half-Heusler NiSnTi by r²SCAN -> bulk modulus B0 137 GPa [lab value: bulk modulus 124.9 GPa]
Ti2VCN2 (R3m) by r²SCAN -> shear modulus 191 GPa, elastic modulus 471 GPa
Na2Se3Sn2 (No. 9), (20-1)-oriented surface by r2SCAN+rVV10 (remark: perhaps lowered by a distortion) -> specific surface energy 0.40 J m-2
KO2Ta (No. 194) by HSE -> calculated Eg (direct) 2.04 eV, calculated band gap including spin-orbit coupling 2.03 eV